{"formula": "GaNbO4", "sg": "#1", "case": "P1 atomic arrangement with 62% mixed pairs", "xc": "DFT (PBEsol)", "remark": "doubtful: it relaxed to a cell whose proportions differ from the given one's by over 8%", "energy relative to the C2/m order [meV/atom]": 70.62}
{"formula": "MnRuRhGa", "sg": "#160", "xc": "HSE06 hybrid DFT", "net magnetic moment [μB per atom]": 0.00}
{"formula": "Sn2S3Se", "sg": "#12", "xc": "rev-vdW-DF2", "remark": "doubtful: it relaxed to a cell whose proportions differ from the given one's by over 8%", "volume [Å³ per atom]": 23.9}
{"formula": "Cu3AsS4", "sg": "#42", "xc": "DFT (PBEsol)", "remark": "doubtful: it relaxed to a cell whose proportions differ from the given one's by over 8%", "volume [Å³ per atom]": 17.8, "lab value": "Cu3AsS4 (Pmn21): volume = 18.37 Å³/atom (diffraction)"}
{"formula": "Cd5S3SeTe", "sg": "#160", "case": "at a pressure of 4 GPa", "xc": "DFT (PBEsol)", "density of states within about 0.2 eV of the Fermi level [states/eV per atom]": 0.143}
{"formula": "Mg2Co3Ga", "sg": "#166", "xc": "HSE06 hybrid DFT", "remark": "doubtful", "bulk modulus [GPa]": 91}
{"formula": "SrPd2Sn2", "sg": "#129", "xc": "PET-MAD-S 1.6 (machine-learned potential)", "volume [Å³ per atom]": 23.4}
{"formula": "K2AuCuSe2", "sg": "#12", "case": "biaxial ε∥ = -0.75%, (010) plane", "xc": "DFT (PBEsol)", "calculated smallest direct gap [eV]": 1.338}
{"formula": "MnAl", "sg": "#221", "case": "biaxial ε∥ = +1.6%, (001) plane", "xc": "DFT (PBEsol)", "volume [Å³ per atom]": 12.4}
{"formula": "Ga4SnSb2Te", "sg": "#42", "case": "biaxial ε∥ = +0.8%, (001) plane", "xc": "r2SCAN meta-GGA", "energy relative to the unstrained cell [meV/atom]": 0.803, "mean in-plane stress, positive in tension [GPa]": 0.546}
{"formula": "Cd3HgS2Te2", "sg": "Pmm2", "xc": "PET-MAD-S 1.6 (machine-learned potential)", "volume [Å³ per atom]": 30.1}
{"formula": "Mo4Ru6CoNi", "sg": "#8", "case": "uniaxially strained by +1.5% along [001]", "xc": "DFT (PBEsol)", "volume [Å³ per atom]": 13.6}
{"formula": "MgCd2ZnTe4", "sg": "#160", "xc": "r2SCAN meta-GGA", "calculated smallest direct gap [eV]": 1.409}
{"formula": "C6H22Br4N2Sn", "sg": "#2", "case": "at a pressure of 1 GPa", "xc": "EV93", "calculated band gap [eV]": 4.38}
{"formula": "Ba3GeO", "sg": "#221", "xc": "MACE-MPA-0 (machine-learned potential)", "shear modulus (Hill average) [GPa]": 21.99, "Young's modulus (Hill average) [GPa]": 55.99, "elastic constant C11 [GPa]": 78.58, "elastic constant C12 [GPa]": 22.39, "elastic constant C44 [GPa]": 18.66, "Poisson's ratio (Hill average)": 0.273}
{"formula": "cubic SrTiO3", "sg": "#221", "xc": "vdW-DF-C09", "mean electron effective mass [electron masses]": 0.54, "lab value": "electron mass = 1.5 mₑ (a cyclotron mass, at a low temperature, by quantum oscillations, on electron-doped single crystals)"}